Simulation summary

Calculations on lanthanum iron rhenium oxide (LaFeReO<sub>6</sub>) (No. 1) with r²SCAN yield a formation energy of -2.3 eV per atom.
Calculations on strontium niobium oxide (SrNb<sub>3</sub>O<sub>6</sub>) (No. 71) with r²SCAN yield a volumetric mass density of 6.08 g cm⁻³, an energy of cohesion of 6.65 eV per atom and a total DOS at the Fermi energy of 0.18 per eV per atom.
With r²SCAN, we obtain for NaBiMn2O6 (R-3) a volume per atom of 13 Å3/atom.
Calculations on quadruple perovskite Fe<sub>4</sub>Cu<sub>3</sub>TmO<sub>12</sub> (No. 204) with r2SCAN+U yield a volumetric mass density of 6.49 g cm⁻³ and a formation energy ΔE<sub>cp</sub> relative to the most competing phases of 39 meV per atom.
Calculations on strontium bismuth oxide (Sr<sub>4</sub>Bi<sub>2</sub>O) (No. 107) with DD-r2SCANH with spin-orbit coupling yield a bandgap difference (lowest direct − fundamental, DD-r2SCANH) of 0.16 eV.
As measured, CaSiO3 (P-1) has a volume of 13.36 Å³/atom (diffraction). With r²SCAN, we obtain for calcium metasilicate (No. 148) a volume per atom of 13 Å3/atom.
With HSE06, we obtain for RbCd3InO5 (P2/m) a calculated direct gap E<sub>g</sub>^dir of 1.44 eV.
Measurements on CoMn2O4 (spinel) find a saturation moment per atom of 0.014 μB (4 K). With r2SCAN+U, we obtain for cobalt manganite (No. 70) (remark: the magnetic order is undecided) a magnetic moment per atom of 0.0 μB/atom.